Simulation summary

KLiTe2 (P63/mmc), 3 GPa; r²SCAN; min. optical phonon freq. at Γ (imag. as negative): -41.13 cm-1
FeMn (Pm-3m), at 10 GPa; MEAM (force field); atomic volume: 11.4 Å³/atom
WC-type MoN (P-6m2); PET-MAD-S 1.6 (machine-learned potential) (remark: doubtful: it includes the strain energy of another functional's geometry); total-energy difference E − E_P63mc: 96.02 meV per atom
Hg2TeS (P4/mmm); LDA+SOC (remark: doubtful); average DOS within approximately ±0.2 eV of the Fermi level: 0.748 states/eV per atom; average electron speed at the Fermi level: 4.110 10⁵ m/s
NiCuAl2 (P4/mmm), +4.5% biaxial strain parallel to (001), zero out-of-plane strain; PBEsol; average DOS within approximately ±0.2 eV of the Fermi level: 0.270 states/eV per atom; average electron speed at the Fermi level: 8.561 10⁵ m/s; total energy per atom referenced to zero strain: 44.60 meV per atom; mean in-plane stress σ∥ (positive = tensile): 11.77 GPa
TaNbC (P-3m1), +1.5% biaxial strain in the (11-20) plane, other dimensions held; HSE06; theoretical Eg: 0.00 eV
Ge3SiO8 (Cmmm), fixed Sn3SiO8 cell; PBE; nearest-neighbor distance averaged over all atoms: 1.963 angstrom; average of the 6 shortest interatomic distances from the Ge site: 2.044 angstrom
ScAlAs2 (P4/mmm); PBEsol; average electron speed at the Fermi level: 5.923 10⁵ m/s; isotropic shear modulus μ (Hill approximation): 44.21 GPa; aggregate Young's modulus Y (VRH): 113.5 GPa; elastic stiffness c11: 155.6 GPa; elastic stiffness c12: 73.79 GPa; elastic stiffness c13: 40.00 GPa
normal spinel MnGa2O4, +1.5% uniaxial strain parallel to [110]; PBEsol; theoretical minimum direct band gap: 0.891 eV
CaLaScO4 (I4mm); LDA; formation energy: -2.99 eV atom⁻¹
pyrite PtP2; r²SCAN; atomic volume: 15.6 Å³/atom [lab value: volume 15.40 Å³/atom (diffraction)]
HfWSn2O8 (Pmmm); PBE; formation energy: -2.11 eV atom⁻¹
AgCuCo (I4mm), 3 GPa; EAM (force field); atomic volume: 13.4 Å³/atom
FePt2Mn (Pmmm); PET-OMat-S (machine-learned potential) (remark: not the ground state); formation energy: -0.28 eV atom⁻¹
LiCaGaAs2 (P3m1), -3.6% biaxial strain in the (0001) plane, other dimensions held; r2SCAN0; theoretical Eg: 1.61 eV
Ti2CSn MAX phase; LDA; theoretical Eg: 0.00 eV